DFT results

ScInTe<sub>2</sub> (space group P-3m1, trigonal) by PET-MAD-S 1.6 (machine-learned potential) → volume 31 Å³/atom
SnSi<sub>5</sub>C<sub>6</sub> (space group R3, rhombohedral) by PBEsol → volume 11 Å³/atom
Ta<sub>4</sub>CrFe<sub>3</sub> (space group I4/mmm, tetragonal) by MACE-MPA-0 (machine-learned potential) → volume 14 Å³/atom
Co<sub>2</sub>PdPtNi<sub>5</sub> (space group P-1, triclinic), P-1 ordering, 100% unlike pairs by r²SCAN → volume 12 Å³/atom
Cd4SSeTe2 (space group Aem2, orthorhombic) by HSE06 → volume 31 Å³/atom
Ti2W7 (space group P-3m1) by PBEsol → volume 16 Å³/atom
Ti3Si5C8 (space group P3m1), +1% biaxial strain in the (11-20) plane by MACE-MPA-0 (machine-learned potential) → volume 12 Å³/atom
C<sub>18</sub>H<sub>14</sub>O<sub>2</sub>Se<sub>2</sub> (space group P-1, triclinic), ε<sub>biax</sub> = -1.5% in the (001) plane by r2SCAN+D3(BJ) → volume 10 Å³/atom
Cd<sub>3</sub>HgS<sub>3</sub>Se (space group P4/mmm, tetragonal) by vdW-DF2 → volume 24 Å³/atom
Ti<sub>3</sub>TaCo<sub>4</sub>Si<sub>4</sub> (space group Pmm2, orthorhombic) by MACE-MPA-0 (machine-learned potential) → volume 13 Å³/atom
WMn2Ge (space group P4/mmm), +0.75% biaxial strain in the (001) plane by PBEsol → volume 13 Å³/atom
LaFeSnN (space group P4/nmm), no spin by PBEsol → volume 18 Å³/atom
ZrCr<sub>2</sub>MnO<sub>8</sub> (space group Cm, monoclinic) by SevenNet-l3i5 (machine-learned potential) → volume 13 Å³/atom
HfMn2As2 (space group I4/mmm) by SevenNet-0 (machine-learned potential) (remark: doubtful: it relaxed to a cell whose proportions differ from the given one's by over 8%) → volume 15 Å³/atom
carbon bisulfide (space group P4<sub>2</sub>/mnm, tetragonal) by HSE06+D3 → volume 31 Å³/atom
Cu5Fe (space group Cmmm) by HSE06 → volume 12 Å³/atom
Ag2ZnSiS4 (space group I-4) by r²SCAN → volume 21 Å³/atom
Ti2InN (space group P63/mmc), +1.6% biaxial strain in the (10-10) plane by PET-MAD-S 1.6 (machine-learned potential) → volume 15 Å³/atom
CsTlMnCl<sub>4</sub>Br<sub>2</sub> (space group I-4m2, tetragonal) by PBEsol → volume 28 Å³/atom
C20H8N2S4 (space group P21), at 3 GPa by r2SCAN+D3(BJ) → volume 10 Å³/atom [experimental value: C20H8N2S4 (P21) at ambient pressure: volume 12.16 Å³/atom (298 K, diffraction)]
Sc<sub>3</sub>Cd<sub>2</sub>In (space group P4/mmm, tetragonal), ε<sub>biax</sub> = +2.4% in the (100) plane by PET-OMat-S (machine-learned potential) → volume 23 Å³/atom
CaMg2Ag4 (space group I4/mmm) by r²SCAN → volume 20 Å³/atom
Li<sub>2</sub>MgSnTe<sub>4</sub> (space group I-4, tetragonal) by HSE12 → volume 33 Å³/atom
Ba<sub>3</sub>SrGe<sub>2</sub>O<sub>6</sub> (space group P-3m1, trigonal), ε<sub>biax</sub> = -2% in the (10-10) plane by r²SCAN → volume 18 Å³/atom